Computed values

rVV10 predicts that Zr3PtSe8 (P-3m1, trigonal) (P = 6 GPa) has a mean atomic volume of 22.4 Å^3/atom. r2SCAN predicts that Si5C (I-4m2, tetragonal) has a lattice constant a of 3.579 Å, a c-axis length of 15.42 Å, a ρ of 2.563 g/cc and an average nearest-neighbor distance of 2.167 Å. PBEsol gives BaPtO3 (Cmcm, orthorhombic) a mean atomic volume of 13.4 Å^3/atom. HSE06 predicts that ZrAuInSn (Pmmm, orthorhombic) (remark: doubtful: it includes the strain energy of another functional's geometry) has an E_f of -0.41 eV per atom. LAK predicts that Bi2Te2O7 (C2/m, monoclinic) (uniaxial [100] strain of +2%) has a computed Eg (direct) of 3.602 eV. r2SCAN predicts that Sr3Ti2SnO9 (P-3m1, trigonal) (uniaxial [11-20] strain of -3.6%) has an average Poisson strain of 0.966 %. HSE06 gives NaOsF6 (R-3) a ρ of 4.785 g/cc, an average nearest-neighbor distance of 1.990 Å, a lattice constant a of 7.357 Å, a c-axis length of 7.268 Å and an avg. NN distance at the Na site (12 neighbors) of 2.847 Å. When NaOsF6 (R-3) is measured, a = 5.37, c = 14.7 Å (powder XRD). SG4 predicts that CuCd (Pnma, orthorhombic) has a mean atomic volume of 15.6 Å^3/atom.